DFT results

Ag4ScY3 in #229 was studied in PET-OMAD-S (machine-learned potential), where its atomic volume equals 22.1 A^3/atom.
Cu2La2Sn in #71 was studied in PBEsol, where its atomic volume equals 22.8 A^3/atom.
Within MACE-MPA-0 (machine-learned potential), Cd2YPO6 in R-3 is found to have an atomic volume of 11.7 A^3/atom.
Ru3Ti5 in #123 was studied in HISS, where its atomic volume equals 14.7 A^3/atom.
Within vdW-DF3-opt2, VNb2W3 in P4/mmm is found to have an atomic volume of 16.0 A^3/atom.
Within LDA, BiO4Sb in #88 is found to have an atomic volume of 13.4 A^3/atom. In the lab, BiO4Sb (C2/c) shows a volume of 12.86 Å³/atom (293 K, diffraction).
SrCaPtZn in F-43m was studied in BLYP, where its atomic volume equals 25.9 A^3/atom.
wurtzite CdSe (biaxially strained by -1% in the (10-10) plane) was studied in Stillinger-Weber (force field), where its atomic volume equals 27.3 A^3/atom. Measurements on unstrained CdSe (P63mc) find a volume of 28.05 Å³/atom (diffraction).
Within LDA, Ba in Im-3m (+3% biaxial strain in the (001) plane) is found to have an atomic volume of 55.6 A^3/atom. Measurements on unstrained Ba (Im-3m) find a volume of 62.50 Å³/atom (5 K, diffraction).
Within rVV10, PtS6SnTi in #156 is found to have an atomic volume of 21.0 A^3/atom.
CaF2-type NiSi2 (+2% strain applied along the [110] axis) was studied in r2SCAN+rVV10, where its atomic volume equals 13.0 A^3/atom. In the lab, unstrained NiSi2 (Fm-3m) shows a volume of 13.17 Å³/atom (diffraction).
Within SCAN+rVV10, MgO in #136 (-1% strain applied along the [110] axis) is found to have an atomic volume of 12.1 A^3/atom. Experiment gives unstrained MgO (Fm-3m) a volume of 9.34 Å³/atom (diffraction).
Within r2SCAN, AlB2InSb4 in #25 is found to have an atomic volume of 24.7 A^3/atom.
AuAlS2 in I4/mcm was studied in AM05, where its atomic volume equals 19.1 A^3/atom.
Within vdW-DF-C09, zircon-type O4SiZr (biaxially strained by +1.5% in the (110) plane) is found to have an atomic volume of 11.1 A^3/atom. When unstrained O4SiZr (I41/amd) is measured, the volume is 10.91 Å³/atom (diffraction).
Within rVV10, δ-Sb2Te is found to have an atomic volume of 33.7 A^3/atom.